Simulation summary

Task: estimate the DFT-PBE result for body-centered cubic K.
Answer: elastic constant C44 2.57 GPa and Poisson's ratio (Hill average) 0.356
In experiments on it, the C44 is 1.88 GPa (single crystal) and the Poisson's ratio is 0.35 (bcc, 298 K, annealed).

Task: estimate the PBE+D3 result for rutile GeO2 in P42/mnm (at 5 GPa).
Answer: volume 9.5 Å³/atom
Experimentally, GeO2 (P42/mnm) at ambient pressure has a volume of 9.22 Å³/atom (diffraction).

Task: estimate the PET-OMAD-S (machine-learned potential) result for tetragonal CaTiO3 in I4/mcm (-1% uniaxial strain along [110]).
Answer: volume 11.0 Å³/atom
In the lab, unstrained CaTiO3 (I4/mcm) shows a volume of 11.76 Å³/atom (298 K, diffraction).

Task: estimate the DFT-PBE result for TiMoN2 in P63/mmc (-3% biaxial strain in the (0001) plane).
Answer: lowest optical phonon at the zone centre (negative if imaginary) 135.4 cm⁻¹

Q: What does DFT-PBE give for PtPdF8 in C2?
A: The lowest optical phonon at the zone centre (negative if imaginary) is 28.12 cm⁻¹.

Q: What does DFT-PBE give for orthorhombic TiMo in Cmmm (pressurized to 8 GPa)?
A: The longest distance from Ti to its first shell of neighbours is 3.132 Å and the change in volume is -4.108 %.

Q: What does DFT-PBEsol give for monoclinic Au₂Ag₃Pd₃In₂ in Pm (Pm chemical order, 29% hetero-pairs)?
A: The density is 12.34 g/cm³, the mean distance to the nearest neighbour is 2.768 Å, the lattice constant a is 5.076 Å, the lattice constant b is 2.998 Å, the lattice constant c is 11.31 Å and the β of the conventional cell is 98.10 °.

Task: estimate the DFT (r2SCAN) result for rutile-type CrO₂.
Answer: net magnetic moment 0.67 μB/atom
In experiments on CrO2 (P42/mnm), the saturation moment per atom is 0.677 μB (extrapolated to 0 K).

Task: estimate the DFT-PBEsol result for rock-salt TiN in Fm-3m (+2% biaxial strain in the (110) plane).
Answer: lowest optical phonon at the zone centre (negative if imaginary) 473.0 cm⁻¹

Task: estimate the DFT-PBEsol result for monoclinic MgZrTa₂O₈ in P2.
Answer: hole mass (harmonic mean over directions) 2.155 m_e, shear modulus (Hill average) 69.37 GPa, Young's modulus (Hill average) 182.6 GPa, Poisson's ratio (Hill average) 0.316 and longitudinal speed of sound in a polycrystal 5.970 km/s

Task: estimate the DFT (r2SCAN) result for rutile SnO2 in P42/mnm (started as Pnnm).
Answer: shear modulus (Hill average) 98.18 GPa, Young's modulus (Hill average) 254.4 GPa, elastic constant C11 253.9 GPa, elastic constant C12 174.7 GPa, elastic constant C13 151.9 GPa and elastic constant C33 437.7 GPa
As measured, SnO2 (P42/mnm) has a shear modulus of 101.8 GPa (rutile), a Young's modulus of 263 GPa (298 K), a C11 of 262 GPa (single crystal, ultrasonic pulse superposition), a C12 of 177.2 GPa (cassiterite (rutile structure), 298 K), a C13 of 155.5 GPa (cassiterite (rutile structure), 298 K) and a C33 of 449.6 GPa (single crystal).

Q: What does rev-vdW-DF2 give for orthorhombic TaTiSi₂ in Pmc2₁ (remark: doubtful: it includes the strain energy of another functional's geometry)?
A: The formation energy is -0.59 eV/atom.

Q: What does SevenNet-0 (machine-learned potential) give for trigonal Cd₂ZnS₂Se in P3m1 (+2.25% biaxial strain parallel to (0001))?
A: The volume is 26.0 Å³/atom.

Task: estimate the GW (G₀W₀@PBE) result for rhombohedral TeO₃ in R3̄c.
Answer: calculated smallest direct gap 2.466 eV

Q: What does DFT (r2SCAN) give for monoclinic WRu₃O₈ in P2/m (+1.5% biaxial strain parallel to (001)) (remark: doubtful: the average over energy may be far from the value at the Fermi level itself, and can even change the other way)?
A: The density of states within about 0.4 eV of the Fermi level is 0.522 states/eV per atom.

Task: estimate the PET-OMat-S (machine-learned potential) result for cubic La₃ScBr₃ in Pm3̄m.
Answer: bulk modulus 34 GPa

Task: estimate the DFT-PBEsol result for monoclinic RuSTe in Cm.
Answer: density of states within about 0.2 eV of the Fermi level 0.585 states/eV per atom

Task: estimate the DFT (r2SCAN) result for cubic Mg₂PtGa in F4̄3m (cell parameters taken from Li₂PtGa).
Answer: density of states within about 0.2 eV of the Fermi level 0.228 states/eV per atom and mean Fermi velocity 10.62 10⁵ m/s

Q: What does DFT-PBE give for tetragonal LuScO₃ in I4/mcm?
A: The volume is 12.4 Å³/atom.

Task: estimate the PBE0@PBE result for trigonal ordered SnS₁.₅Se₀.₅ in P3m1.
Answer: calculated smallest direct gap 2.476 eV

Task: estimate the hybrid DFT (HSE06) result for tetragonal Lu₂CH₂ in I4̄m2 (cell parameters taken from Y₂CH₂).
Answer: calculated band gap 1.29 eV

Q: What does DFT-PBEsol give for monoclinic ordered Mg₀.₅Cd₀.₂₅Zn₀.₂₅O in Pm?
A: The lowest optical phonon at the zone centre (negative if imaginary) is 75.08 cm⁻¹.

Task: estimate the DFT (r2SCAN) result for β-Si3N4 in P63/m (started as P63/m).
Answer: calculated band gap 4.90 eV
In experiments on Si3N4 (amorphous), the band gap is 5.0 eV (298 K).

Task: estimate the rVV10 result for litharge-type SnO (+1% biaxial strain parallel to (001)).
Answer: energy relative to the unstrained cell 1.733 meV/atom and mean in-plane stress, positive in tension 1.483 GPa

Task: estimate the DFT-PBE result for Ag2NiSn in Pmm2 (+4.5% biaxial strain in the (001) plane, other dimensions held).
Answer: density of states within about 0.2 eV of the Fermi level 0.612 states/eV per atom, energy relative to the unstrained cell 43.58 meV/atom and mean in-plane stress, positive in tension 7.880 GPa

Q: What does DFT (LDA) give for trigonal In₄GaAlAs₆ in P3m1 (remark: doubtful)?
A: The shear modulus (Hill average) is 26.29 GPa, the Young's modulus (Hill average) is 69.34 GPa, the elastic constant C11 is 99.41 GPa, the elastic constant C12 is 54.17 GPa, the elastic constant C13 is 36.14 GPa and the elastic constant C33 is 121.6 GPa.

Q: What does DFT (LDA) give for anti-NiAs-type NbN?
A: The volume is 10.3 Å³/atom.
As measured, it has a volume of 10.55 Å³/atom (diffraction).

Q: What does DFT-PBE give for MnPtNi6 in P4/mmm (at 5 GPa)?
A: The density of states within about 0.2 eV of the Fermi level is 1.481 states/eV per atom, the spin polarisation near the Fermi level is -42.51 % and the largest spin moment on one atom is 3.227 μB.

Q: What does DFT-PBEsol give for ω-Zr in P6/mmm?
A: The density of states within about 0.2 eV of the Fermi level is 0.989 states/eV per atom and the mean Fermi velocity is 3.327 10⁵ m/s.

Q: What does DFT-PBEsol give for purple plague (AuAl₂) (uniaxially strained by +1% along [111], zero transverse strain) (remark: without LO-TO splitting)?
A: The highest zone-center phonon frequency is 260 cm-1.

Task: estimate the DFT-PBE result for a sheet of GeSe.
Answer: electron affinity 3.68 eV

Task: estimate the SevenNet-0 (machine-learned potential) result for trigonal Li₂PbMgP₂O₈ in P3̄.
Answer: elastic constant C44 44.94 GPa, Poisson's ratio (Hill average) 0.283, longitudinal speed of sound in a polycrystal 5.528 km/s, transverse speed of sound in a polycrystal 3.040 km/s and elastic Debye temperature 450.9 K